With optB88-vdW, we obtain for YHfN2 (R-3m, no. 166) a density of states within about 0.2 eV of the Fermi level of 0.223 states/eV per atom and a mean Fermi velocity of 8.821 10⁵ m/s.

With r²SCAN, we obtain for CdZnTe2 (P3m1, no. 156) a volume of 32 Å³ per atom.

Calculations on CdHg2SnTe4 (I-4) with LDA (VWN) yield a calculated smallest direct gap of 0.954 eV.

Calculations on CaC2N2Se2 (C2/c, no. 15) with HSE yield a lowest optical phonon at the zone centre (negative if imaginary) of 48.04 cm⁻¹.

With r2SCAN+rVV10, we obtain for CdHgSb4S8 (C2/m, no. 12) a volume of 25 Å³ per atom.

With HSE, we obtain for MgZn3S4 (P-4m2, no. 115) a calculated smallest direct gap of 3.589 eV. When Zn0.75Mg0.25S (alloy, P63mc) is measured, the band gap is 3.95 eV (film, 300 K, optical transmission).

With r2SCAN+D3(BJ), we obtain for HfSnSe2Te2 (P-3m1, no. 164) a lattice constant a of 3.890 Å, a lattice constant c of 12.97 Å, a density of 6.936 g/cm³, a mean distance to the nearest neighbour of 2.800 Å, a shortest distance from Hf to its first shell of neighbours of 2.868 Å and a longest distance from Hf to its first shell of neighbours of 2.868 Å.

With GGA-PBEsol, we obtain for InGa4Sb5 (Imm2, no. 44) a formation energy of -0.1 eV per atom.

Calculations on La6Zn4AlGa (I4/mmm) with AM05 (remark: doubtful: it includes the strain energy of another functional's geometry) yield a formation energy of -0.3 eV per atom.

Calculations on AlPS3Se (P1, no. 1) with GGA-PBEsol yield an electron effective mass of 0.68 electron masses.

With GGA-PBEsol, we obtain for SrAg2P (I-4m2, no. 119) a volume of 23 Å³ per atom.

With M06-SX, we obtain for Al2PSbO8 (Cmmm, no. 65) a calculated smallest direct gap of 4.724 eV.

With N12, we obtain for K3La3S3Te2Se (Cm, no. 8) (remark: doubtful) an electron effective mass of 1.56 electron masses.

Calculations on Sr2MgZn (P4/mmm, no. 123) (sheared by +1.12% between the [100] and [001] axes) with HISS yield a calculated band gap of 0.0 eV.

With DFT-LDA, we obtain for CaMnBr5Cl (P1, no. 1) a largest spin moment on one atom of 2.885 μB.

With HSE, we obtain for CaMg2Cu2 (I4/mmm, no. 139) a calculated band gap of 0.0 eV.